First-principles data

With MACE-MPA-0 (machine-learned potential), we obtain for HfTiO2S2 [Cmmm] (remark: without LO-TO splitting) a highest zone-center phonon frequency of 601 cm⁻¹.
Calculations on molybdenum (Mo) [I4/mmm, No. 139] with DFT (PBE) yield a volume of 16 Å³ per atom. Experiment gives Mo (Im-3m) a volume of 15.58 Å³/atom (diffraction).
Calculations on AlPtRhFe [Pmmm, No. 47] with optB88-vdW yield a density of states within about 0.2 eV of the Fermi level of 0.802 states/eV per atom, a mean Fermi velocity of 2.792 10⁵ m/s, a spin polarisation near the Fermi level of -73.81 % and a largest spin moment on one atom of 3.020 μB.
With DFT (PBE), we obtain for 6H-ZnS [P63mc] (started as P63mc (form 2)) a bulk modulus of 71 GPa. Measurements on ZnS (phase not stated) find a bulk modulus of 77.6 GPa.